DFT results

formula & space group & system & functional & remark & result & measured \\
\hline
ZrIrSn & P-62c & Au substituting for Ir (10-fold site), 1 in 12 & r²SCAN+rVV10 & - & substitutional energy 0.5 eV & - \\
Zr2TiMo3N6 & P312 & neutral Zr vacancy (site 2 of 2), 36-atom cell & DFT (PBEsol) & - & density of states within about 0.4 eV of the Fermi energy 0.383 states/eV per atom & - \\
Al4 Ge2 La2 Ni1(100) & I4/mmm & slab thickness = 8.5 Å & HSE06 hybrid DFT & - & density of states within about 0.2 eV of the Fermi energy 0.393 states/eV per atom & - \\
Au1 Sb1 Sn1(001) & P213 & slab thickness = 13.3 Å & TM & doubtful: it includes the strain energy of another functional's geometry & surface energy per unit area 0.5 J/m^2 & - \\
Al2 Bi1 La1 O6 & R3 & neutral Bi-on-Al antisite defect (site 2 of 2), 40-atom supercell, elemental reference states & HSE06 hybrid DFT & - & E_form 9.9 eV & - \\
Ti2Hf2MoC5 & R-3m & Sc substituting for Hf, 1 in 8 & r2SCAN meta-GGA & - & a-axis lattice constant 3.148 Å; c-axis lattice parameter 38.67 Å; average distance from the impurity site to the 6 nearest atoms 2.284 Å; volume change per atom -0.172 % & - \\
wolframite-type MgMoO4 & P2/c & Au substituting for Mg, 1 in 4 & r2SCAN meta-GGA & - & a-axis lattice constant 4.734 Å; lattice constant b 5.805 Å; c-axis lattice parameter 4.920 Å; average distance from the impurity site to the 6 nearest atoms 2.216 Å; volume change per atom 3.758 % & - \\
MoIr3 & P63/mmc & (10-10) surface, 14.2 Å film & DFT (PBEsol) & - & density of states within about 0.2 eV of the Fermi energy 0.759 states/eV per atom & - \\
As1 Na1 O5 Te1 & P-1 & - & DFT (PBEsol) & - & calculated Eg 3.2 eV & - \\
vanadium monocarbide & P-6m2 & - & r²SCAN-L & - & net magnetic moment μ 0.4 μB/atom & - \\
Ag1 Hf1 Zr1(100) & I4mm & slab thickness = 6.4 Å & r²SCAN+D3(BJ)-ATM+SOC & - & density of states within about 0.2 eV of the Fermi energy 1.129 states/eV per atom & - \\
α-PbO2-type stannic oxide & - & Lu atom occupying a Sn lattice site, substituted fraction x = 1/8 & HSE06 hybrid DFT & - & calculated largest energy gap near the Fermi level 2.749 eV; calculated HOMO-LUMO energy gap ΔEHL 0.000 eV; total magnetization of the cell 1 Bohr magnetons; highest spin magnetic moment among all atomic sites 0.249 Bohr magnetons & SnO2 (Pbcn): band gap 3.74 eV (film, optical transmission) \\
Mo1 Nb14 Ta1 & P4/mmm & - & r²SCAN+SOC & - & density of states within about 0.4 eV of the Fermi energy 1.309 states/eV per atom & - \\
rocksalt lithium iodide(110) & - & slab thickness = 8.4 Å & MS-PBEl & - & surface energy per unit area 0.1 J/m^2 & - \\
Pb4SnSe4Te & R-3m & (11-20) surface, 8.7 Å film & r2SCAN meta-GGA & - & surface energy per unit area 0.3 J/m^2 & - \\
ordered Hf2.5Zr3.5FeNi & C2 & - & PET-OMat-S (machine-learned potential) & - & incompressibility 108 GPa & - \\